Simulation summary

At the r²SCAN+rVV10 with HSE06 band edges level, Sr on K's site in K2TeI6 (P21/c) (remark: further charges may be stable) shows an unpaired-electron count n_unp at a net charge of +1 of 0.00 and an unpaired-electron count n_unp at a net charge of 0 of 1.

According to DFT-r2SCAN, the (01-12) facet of ordered In0.5Ga0.5O (R-3m) (O-terminated, with InGa beneath) has a tensile surface stress τ averaged over in-plane directions of 1.8 N/m.

At the DFT-r2SCAN level, the (0001) facet of YNi2Al3 (P6/mmm) (Y2Al6-terminated, with YNi6Al3 beneath) shows a work function Φ of 4.23 eV.

At the DFT-r2SCAN level, the (101) facet of TiAl3 (I4/mmm) (terminated by a half-occupied layer of Al, with Al, Al, Ti, Al, Al, Al and Ti beneath) shows a surface energy per unit area of 1.97 J m-2.

At the DFT-HSE06 level, the (112) facet of MnCrO4 (Cmcm) (O-terminated, with O beneath, from the bulk band edges) shows an ionization potential (IP) of 7.04 eV.

According to DFT-r2SCAN, the (001) facet of theta-Cr7Al45 (terminated by 3 Al, with Cr beneath and, on the other side, Al-terminated, with 2 Al and 2 Al beneath) has a mean specific surface energy of 1.36 J m-2 and an average isotropic surface stress (positive = tensile) of 1.6 N/m.

Measurements on ZnFe2O4 (Fd-3m) find a volume of 10.74 Å³/atom (diffraction). At the r²SCAN+U level, spinel ZnFe2O4 (Fd-3m) shows a volume of 10.8 Å³/atom.

According to DFT-HSE06, a Cr substitutional on Ti (Cr_Ti) in Ba2TiS4 (P2_1/m) has an ε(+/0) − Ev of 0.50 eV, an Ec − ε(+/0) of 2.80 eV, an ε(0/-) − Ev of 2.04 eV, an Ec − ε(0/-) of 1.26 eV, an ε(-/2-) − Ev of 3.02 eV and an Ec − ε(-/2-) of 0.28 eV.